Computed values

Task: estimate the MS1 result for NbTaCN (space group P6_3mc).
Answer: cell volume per atom 11.1 Å3/atom

Task: estimate the rVV10 result for MoW3S2Se6 (space group Pmm2).
Answer: cell volume per atom 20.7 Å3/atom

Task: estimate the MACE-MPA-0 (machine-learned potential) result for Zr2Al (space group I4/mcm).
Answer: cell volume per atom 20.9 Å3/atom

Task: estimate the DFT (PBEsol) result for Al5Ag3 (space group P-6m2).
Answer: cell volume per atom 16.3 Å3/atom

Q: What does DFT (r2SCAN) give for ordered GaSb0.2As0.8 (space group I-4m2)?
A: The cell volume per atom is 23.9 Å3/atom.

Task: estimate the HSE12s+SOC result for ordered Ta0.375Nb0.625 (space group P4/mmm).
Answer: cell volume per atom 17.9 Å3/atom

Q: What does DFT (PBEsol) give for SnHgAg2S2Se2 (space group Fmm2) (under biaxial strain of +2.4% in the (001) plane)?
A: The cell volume per atom is 25.8 Å3/atom.

Q: What does MACE-MPA-0 (machine-learned potential) give for MgSr (space group Pm-3m)?
A: The cell volume per atom is 36.7 Å3/atom.

Task: estimate the rev-vdW-DF2 result for BiCaBS4 (space group C2/m).
Answer: cell volume per atom 23.1 Å3/atom

Q: What does Stillinger-Weber (force field) give for ordered HgSe0.5Te0.5 (space group R3m) (under biaxial strain of +1.5% in the (11-20) plane)?
A: The cell volume per atom is 31.3 Å3/atom.

Q: What does DFT (PBEsol) give for ZrTiSi2 (space group P21/m)?
A: The cell volume per atom is 16.0 Å3/atom.

Task: estimate the DFT (PBEsol) result for V3Cu2 (space group I4/mmm).
Answer: cell volume per atom 12.3 Å3/atom

Task: estimate the AM05 result for IrLa2Ca (space group R3m).
Answer: cell volume per atom 36.0 Å3/atom

Task: estimate the optB88-vdW result for InAl2BN4 (space group P-42m) (+2% biaxial strain in the (001) plane).
Answer: cell volume per atom 10.6 Å3/atom

Task: estimate the DFT (r2SCAN) result for Bi2ZnK4 (space group R-3m).
Answer: cell volume per atom 44.8 Å3/atom
Experimentally, Bi2ZnK4 (C2221) has a volume of 40.82 Å³/atom (293 K, diffraction).

Q: What does rVV10 give for PtTeSe4 (space group C2/m)?
A: The cell volume per atom is 25.7 Å3/atom.

Q: What does WC give for ordered Ta0.5Nb0.5As2 (space group Cm)?
A: The cell volume per atom is 17.8 Å3/atom.

Task: estimate the HSE06+D3 result for GaCl3 (space group P-1) (under 3 GPa pressure).
Answer: cell volume per atom 23.4 Å3/atom
In experiments on GaCl3 (C2/m) at ambient pressure, the volume is 29.31 Å³/atom (diffraction).

Task: estimate the AM05 result for Cd2MgBeTe4 (space group P-42m).
Answer: cell volume per atom 30.9 Å3/atom

Task: estimate the DFT (PBEsol) result for ordered Sr0.5Ca0.5O2 (space group P2/c).
Answer: cell volume per atom 13.6 Å3/atom

Task: estimate the EAM (force field) result for TaPt (space group P4/nmm) (-3% biaxial strain in the (100) plane).
Answer: cell volume per atom 16.9 Å3/atom

Q: What does DFT-LDA give for Sn2Ru3Nb2 (space group R3m)?
A: The cell volume per atom is 17.0 Å3/atom.

Task: estimate the DFT-LDA result for NaRb5H6 (space group P-62m).
Answer: cell volume per atom 21.5 Å3/atom

Q: What does mBEEF give for Ta2C (space group P-31m)?
A: The cell volume per atom is 13.5 Å3/atom.
As measured, Ta2C (P-3m1) has a volume of 13.77 Å³/atom (293 K, diffraction).

Task: estimate the DFT (r2SCAN) result for HgAg2GeS4 (space group I-42m).
Answer: cell volume per atom 23.2 Å3/atom

Task: estimate the DFT (r2SCAN) result for In3Al2P2As3 (space group R3m).
Answer: cell volume per atom 25.1 Å3/atom

Task: estimate the SCAN result for Li3Au (space group Pm-3m).
Answer: cell volume per atom 14.8 Å3/atom
As measured, Li3Au (Fm-3m) has a volume of 15.64 Å³/atom (diffraction).

Task: estimate the PET-OMat-S (machine-learned potential) result for PdHf2Si2 (space group Immm).
Answer: cell volume per atom 16.7 Å3/atom

Task: estimate the optPBE-vdW result for Mo2IrRu5Al4 (space group I4/mmm).
Answer: cell volume per atom 14.1 Å3/atom

Q: What does DFT (PBEsol) give for GaNb (space group Cmcm) (under biaxial strain of -1.5% in the (010) plane)?
A: The cell volume per atom is 15.9 Å3/atom.

Q: What does PET-OMat-S (machine-learned potential) give for AuRh2Zr (space group P4/mmm)?
A: The cell volume per atom is 16.3 Å3/atom.

Q: What does DFT (r2SCAN) give for Cu3AuNi2 (space group P4/mmm)?
A: The cell volume per atom is 12.1 Å3/atom.